Simulation summary

| Crystal | Symmetry | System | Theory | Result | measured |
|---|---|---|---|---|---|
| tetragonal RbCrF3 perovskite | - | - | r2SCAN+rVV10 | mean electron effective mass 2.84 electron masses | - |
| Zn2TiO4 | No. 9 | - | r²SCAN | volume 10.8 Å³ per atom | Zn2TiO4 (P4322): volume = 10.81 Å³/atom (diffraction) |
| Zr5Bi3As | P63/mcm | - | PBEsol, quasi-harmonic to first order | mean linear thermal expansion at 300 K by PBEsol 11.8 10⁻⁶/K; mean linear thermal expansion from 300 to 1000 K by PBEsol 12.3 10⁻⁶/K; mean Grüneisen parameter at 300 K by PBEsol 2.00; thermal pressure coefficient at 300 K by PBEsol 3.71 MPa/K | - |
| FeAlO2(OH)2 | No. 6 | - | r2SCAN+rVV10 | volume 7.6 Å³ per atom | - |
| UW4C4 | No. 83 | - | r²SCAN | volume 12.3 Å³ per atom | - |
| CaSb2 | No. 11 | - | r2SCAN+rVV10 | share of sunlight that a flat surface absorbs 46 %; plasmonic quality −ε1/ε2 at 633 nm 0.00; reflectance at 633 nm 57 %; transmittance of daylight through a film 10 nm thick 20 %; contrast of the reflectance between polarisations at 633 nm 9 points | - |
| RbGaSbH | P3m1 | temperature: 300, bands: hse06, carriers: electrons, doping: 19 | AMSET (r2SCAN's bands fitted to HSE06's, with spin-orbit coupling) | mobility of electrons at 300 K by AMSET 582 cm²/(V s); mobility of electrons at 300 K by AMSET along the second-best axis 828 cm²/(V s); share of polar phonons in the pure crystal's scattering of electrons at 300 K 93 %; rate at which polar phonons scatter electrons in the pure crystal at 300 K 29.0 per ps; mobility with 10¹⁹ electrons per cm³ at 300 K by AMSET 514 cm²/(V s); conductivity with 10¹⁹ electrons per cm³ at 300 K by AMSET 823 S/cm | - |
| Th3Pt5 | P-62m | - | r2SCAN, from the Fermi surface | mean plasma frequency 3.42 eV | - |
| CaTaB4 | No. 191 | - | PBEsol | volume 10.2 Å³ per atom | - |
| Na2SiO3 | No. 36 | - | r²SCAN | density 2.65 g/cm³; energy above competing phases -52 meV/atom; cohesive energy 5.11 eV/atom | density = 2.61 g/cm³ (orthorhombic, 293 K) |
| BiInTe2 | No. 166 | - | HSE06 with spin-orbit coupling | band gap by HSE06 with spin-orbit coupling 0.15 eV; inversion energy by HSE06 (negative if inverted) 0.65 eV; topological band gap by HSE06 0.00 eV | - |
| LiBa4N2F3 | No. 12 | - | HSE06 | calculated band gap 2.31 eV | - |